First-principles data

TiAlGe [P-62m]; r2SCAN+SOC; computed Eg 0.0 eV
TiVSi [P4/nmm], under uniaxial strain of +1% in the [100] direction; HSEsol; computed Eg 0.0 eV
Y2Fe2CSi2 [C2/m]; r2SCAN+SOC; computed Eg 0.0 eV [experiment: band gap = 0 eV (a metal, no gap)]
HfAsBi [P4/nmm]; DFT (LDA); computed Eg 0.0 eV
InGaTe3 [Cmc21], under uniaxial strain of +3% in the [100] direction; SCAN+rVV10; computed Eg 0.5 eV
ZrTa2Rh9 [P-3m1], under uniaxial strain of -2% in the [11-20] direction; DFT-HSE06; computed Eg 0.0 eV
NaLiNi2O4 [P-1]; DFT-HSE06; computed Eg 2.0 eV
Ni3V2O8 [Cmce]; DD-r2SCANH; computed Eg 3.5 eV [experiment: band gap = 2.29 eV (Kagome staircase, single crystal, 300 K, optical absorption)]